DFT results

At the HSE06@PBE level, MoSeTe (R3m, no. 160) shows a calculated energy band gap of 0.92 eV. According to SevenNet-0 (machine-learned potential), AsIn₂N (R3m, no. 160) has an average volume per atom of 22.2 Å³/atom. At the optB88-vdW level, an atomically thin sheet of 1T-PtSe₂ (P3̄m1, no. 164) (1L nanosheet) shows an electron affinity (EA) of 4.52 eV. When Al3GaO6 (alloy, R-3c) is measured, the band gap is 7.88 eV (film, XPS energy-loss onset). At the DFT (PBEsol) level, Al₃GaO₆ (Cm, no. 8) shows a calculated energy band gap of 3.81 eV. At the r2SCANh level, the (11-20) surface of Ti2Pt2GeSi (R3m) (4.2 Å film) (remark: doubtful: the step to a band edge, which was taken from another method's bands, may not hold here) shows a calculated E_g (direct) of 0.583 eV. As measured, ClK (Fm-3m) has a mean surface energy of 0.11 J/m² (298 K). According to DFT (PBE), rock-salt ClK(110) (9.0-Å-thick slab) has a surface formation energy of 0.25 J/m2. According to PET-OMat-S+D3(BJ) (machine-learned potential), wurtzite CdTe(112̄0) (P6₃mc, no. 186) (9.3-Å-thick slab) has a surface formation energy of 0.32 J/m2. In the lab, GaSe (P63mc) shows a band gap of 3.5 eV (film, 1 layer, 77 K, scanning tunnelling spectroscopy). At the HSE06@PBE level, an atomically thin sheet of delta-GaSe (P6₃mc, no. 186) (3 monolayers) shows a calculated E_g (direct) of 1.995 eV. According to r2SCAN meta-GGA, C₂K₂Pt(112̄0) (P3̄m1, no. 164) (5.1-Å-thick slab) has a calculated E_g (direct) of 1.105 eV. According to DFT (PBE), CdS₅Zn₄(112̄0) (R3m, no. 160) (7.7-Å-thick slab) has an electron affinity (EA) of 3.49 eV. When NNb (phase not stated) is measured, the formation enthalpy is -236.4 kJ/mol (298.15 K). At the DFT (PBE) level, WC-type NNb shows a formation energy from the elements of -1.14 eV/atom. According to DFT (PBE), PtCoNi6 (P4/mmm) has an average volume per atom of 11.6 Å³/atom. When Si2Ta (P6422) is measured, the work function is 4.75 eV. According to DFT (PBE), Si₂Ta(001) (I4/mmm, no. 139) (12.3-Å-thick slab) has a workfunction of 4.23 eV. When bulk O2Si (quartz, P3121) is measured, the band gap is 9.0 eV (approximate). According to HSEsol, α-quartz O₂Si(0001) (12.7-Å-thick slab) has a calculated energy band gap of 5.37 eV. According to r2SCAN meta-GGA, an atomically thin sheet of InSe has a cell length a of 4.036 Å and a geometric thickness (center to center of the outermost atoms) of 5.323 Å. At the DFT (PBE) level, a C atom occupying a N lattice site (site 2 of 6) in N₂TaV (Cm, no. 8) (8.33% C doping) shows a DOS within ~0.4 eV of E_F of 0.200 states/eV per atom. At the DFT (PBEsol) level, Mg₂O₅Zn₃ (Imm2, no. 44) shows a cell length a of 3.233 Å, a unit cell dimension b of 16.09 Å and a unit-cell parameter c of 4.561 Å. According to PBE+D3(BJ), the (110) surface of chalcopyrite AgGaS2 (I-42d) (10.0 Å film) has an electron affinity (EA) of 3.92 eV. According to PET-OMAD-S (machine-learned potential), AlGa₂N₆Sc₃ (C2/m, no. 12) has a B_0 of 226 GPa. According to PBEsol+D3(BJ), a neutral O vacancy defect (next to 1 Cd and 3 Zn) in CdMgO₆Zn₄ (Pmm2, no. 25) (24-atom supercell) has a calculated largest eigenvalue gap in the neighborhood of the Fermi level of 1.127 eV and a calculated energy gap between occupied and unoccupied states of 1.127 eV. At the r2SCAN meta-GGA level, the (010) surface of orthorhombic InS (Pnnm) (5.3 Å film) shows a surface formation energy of 0.81 J/m2. According to DFT-LDA, Al₃In₅N₈ (Cm, no. 8) (remark: doubtful: it includes the strain energy of another functional's geometry) has a formation energy from the elements of -0.74 eV/atom. At the PBE+D3(BJ) level, WReS2TeSe (Pm) shows a DOS within ~0.4 eV of E_F of 0.408 states/eV per atom. At the HSE06@PBE level, HfO₄Zr(100) (Pmmn, no. 59) (3.6-Å-thick slab) shows an electron affinity (EA) of 1.77 eV. According to PET-MAD-S 1.6+D3(BJ) (machine-learned potential), a neutral Se vacancy defect in S₃SeW₂ (P3m1, no. 156) (24-atom simulation cell, with respect to the elemental phases) has a defect formation enthalpy ΔH_f of 3.04 eV. According to DFT (PBE), the (010) surface of PbSiGe2 (Cm) (4.2 Å film) has an ionization potential of 4.59 eV. At the PW91 level, NaLiTa2O6 (R3) shows a hole effective mass m_h* harmonically averaged over directions of 2.380 m₀. At the DFT (PBE) level, an atomically thin sheet of PtS₂ (P3̄m1, no. 164) (3 monolayers) shows a calculated E_g (direct) of 1.089 eV. At the DFT (PBEsol) level, LuO₆Y₃ (Cm, no. 8) shows a B_0 of 153 GPa. At the PBE+D3 level, Al5InP6 (P31m) (remark: doubtful: it includes the strain energy of another functional's geometry) shows a formation energy from the elements of -0.57 eV/atom. According to DFT (PBE), C₃GeTi₄ (P4̄3m, no. 215) has a cell length a of 4.977 Å. Experiment gives SSn (Pnma) an ionisation energy of 4.71 eV (single crystal, 300 K, XPS). At the DFT-LDA level, orthorhombic SSn(110) (Pnma, no. 62) (3.8-Å-thick slab) shows an ionization potential of 5.48 eV.